DFT results

## spinel In2CoS4
HSE06 hybrid DFT results
calculated smallest valence-to-conduction band separation at the same k-point: 1.98 eV

## Al7NaO2N6 in P2/m
HSE06 hybrid DFT results
calculated smallest valence-to-conduction band separation at the same k-point: 4.48 eV

## RaNb2O6 in Fd-3m
HSE06 hybrid DFT results
calculated smallest valence-to-conduction band separation at the same k-point: 4.82 eV

## AlGaN2 in P-4m2
HSE06 hybrid DFT results
calculated smallest valence-to-conduction band separation at the same k-point: 3.35 eV
calculated fundamental gap including spin–orbit effects: 3.34 eV
density: 4.76 g/cc
energy relative to competing phases: 22 meV/atom

## HfY2Ca2Si3O13 in P-1
HSE06 hybrid DFT results
calculated smallest valence-to-conduction band separation at the same k-point: 6.70 eV

## Na23LiGe2Si9O36 in P1
HSE06 hybrid DFT results
calculated smallest valence-to-conduction band separation at the same k-point: 5.12 eV
calculated fundamental gap including spin–orbit effects: 5.12 eV
density: 2.64 g/cc
energy relative to competing phases: 56 meV/atom

## NH4SmI4 in P2/c
HSE06 hybrid DFT results
remark: 4f levels left out
calculated smallest valence-to-conduction band separation at the same k-point: 4.14 eV
calculated fundamental gap including spin–orbit effects: 3.91 eV

## CH3NH3TlGe2Cl6 in P1
HSE06 hybrid DFT results
calculated smallest valence-to-conduction band separation at the same k-point: 3.40 eV

## AgCsTe in Pmma
r2SCAN meta-GGA results
calculated smallest valence-to-conduction band separation at the same k-point: 1.87 eV
calculated fundamental gap including spin–orbit effects: 1.81 eV

## Ba4Sr12LaAsS16 in P-1
HSE06 hybrid DFT results
calculated smallest valence-to-conduction band separation at the same k-point: 2.17 eV

## Bi2AsS2 in C2/m
HSE06 hybrid DFT results
calculated smallest valence-to-conduction band separation at the same k-point: 0.68 eV

## MoTeSe in Pnnm
HSE06 hybrid DFT results
calculated smallest valence-to-conduction band separation at the same k-point: 1.38 eV
calculated fundamental gap including spin–orbit effects: 1.20 eV

## SrCaTiO4 in Pbcm
HSE06 hybrid DFT results
calculated smallest valence-to-conduction band separation at the same k-point: 3.65 eV
calculated fundamental gap including spin–orbit effects: 3.65 eV
density: 4.39 g/cc
energy relative to competing phases: 34 meV/atom

## Lu2S3 in Pnma
HSE06 hybrid DFT results
calculated smallest valence-to-conduction band separation at the same k-point: 1.42 eV
calculated fundamental gap including spin–orbit effects: 1.40 eV
experiment: Lu2S3 (R-3c): band gap 3.44 eV (295 K, optical absorption edge)

## SnHgAg2Se2S2 in C2
HSE06 hybrid DFT results
calculated smallest valence-to-conduction band separation at the same k-point: 0.75 eV

## YTiSbO6 in P312
HSE06 hybrid DFT results
calculated smallest valence-to-conduction band separation at the same k-point: 4.78 eV